Benchmark for Ruddlesden–Popper Li2SrNb2O7 (I4/mmm)

Volume
- measured: 11.76 Å³/atom (diffraction)
- calculated, WC: 11.77 Å³/atom
- calculated, MACE-MPA-0+D3(BJ) (machine-learned potential): 12.03 Å³/atom
- calculated, SevenNet-0 (machine-learned potential): 12.39 Å³/atom
- calculated, r2SCAN: 11.76 Å³/atom
- calculated, PET-OMat-S (machine-learned potential): 12.33 Å³/atom
- calculated, the RPA on the volume (on PBEsol's orbitals): 11.74 Å³/atom
- calculated, r²SCAN+rVV10: 11.6 Å³/atom
- calculated, PBE: 12.08 Å³/atom
- calculated, MACE-MPA-0 (machine-learned potential): 12.44 Å³/atom
- calculated, LDA: 11.35 Å³/atom
- calculated, SCAN: 11.98 Å³/atom
- calculated, AM05: 11.89 Å³/atom
- calculated, HSE06: 11.72 Å³/atom
- calculated, PBEsol: 11.68 Å³/atom

Lattice constant a
- measured: 3.958 Å (diffraction)
- calculated, PBE: 3.979 Å
- calculated, HSE06: 3.937 Å
- calculated, PBEsol: 3.947 Å
- calculated, r2SCAN: 3.961 Å

Lattice constant c
- measured: 18.011 Å (diffraction)
- calculated, HSE06: 18.16 Å
- calculated, PBEsol: 17.99 Å
- calculated, r2SCAN: 17.95 Å
- calculated, PBE: 18.32 Å